Calculations on CuAu-ordered GaAlN2 (space group P-4m2) (+0.5% biaxial strain in the (001) plane) with PBEsol yield an incompressibility of 192 GPa.
With PBEsol, we obtain for WSiC2 (space group P3m1) an incompressibility of 240 GPa.
Calculations on PtAs2 (space group Pa-3) with PBEsol yield an incompressibility of 157 GPa. As measured, PtAs2 (Pa-3) has a bulk modulus of 224 GPa (cubic pyrite, powder, synchrotron X-ray diffraction in diamond anvil cell).
Calculations on diamond (C) with PBE yield an incompressibility of 433 GPa. Measurements on C (Fd-3m) find a bulk modulus of 420 GPa (diamond, single crystal).